DFT results

Compound, Space group, Case, Theory, Computed Eg^dir [eV], measured
TiZrSr2O6, "P4mm, No. 99", -, DFT-PBEsol, 2.603, -
Tl3AsO3, "R3m, No. 160", -, rSCAN, 2.239, -
Mn2MgSe3, "Cmcm, No. 63", +1.5% (001) biaxial strain, DFT-PBE, 0.651, -
TaYBr2Cl6, "P1, No. 1", -, DFT-PBE, 1.667, -
Ca2SnO4, Pbam, "-1.5% uniaxial strain along [001], other dimensions held", DFT (r2SCAN), 3.657, unstrained Ca2SnO4 (Pbam): band gap 5.05 eV
Nb2LiRbO6, "R32, No. 155", at the lattice parameters of KLiNb2O6, HSE06@PBE, 3.662, -
AlIn2P2Sb, "Imm2, No. 44", -0.75% (100) biaxial strain, DFT-PBE, 0.291, -
Cd2ZnS2Se, Imm2, +3% uniaxial strain along [100], GLLB-SC, 2.226, -
Al2SeS, "R3m, No. 160", -, r2SCAN+D3(BJ), 2.830, -
Mg3S2Se, P-3m1, -1% biaxial strain in the (11-20) plane, GW (G0W0 from PBE), 4.378, -
Ag5PS4Cl2, Amm2, -, DFT-PBE, 1.556, -
CsSnBr2I, Amm2, -2% uniaxial strain along [001], rSCAN, 0.161, "unstrained CsSnBr2I (alloy, Pm-3m): band gap 1.62 eV (diffuse reflectance)"
BeCd2SeTe2, "P3m1, No. 156", -, r2SCAN+rVV10, 0.953, -
AlGa3O6, "Cm, No. 8", -1.5% (001) biaxial strain, DFT (r2SCAN), 3.589, "Al0.5Ga1.5O3 (alloy, monoclinic beta, C2/m): band gap 5.15 eV (film, XPS energy loss onset)"
cubic TiSrO3, -, +2.4% (110) biaxial strain, PBE0, 4.181, "unstrained TiSrO3 (cubic perovskite, Pm-3m): smallest direct gap 3.75 eV"
Cd2SeTe, "P3m1, No. 156", -, r2SCANh, 1.156, -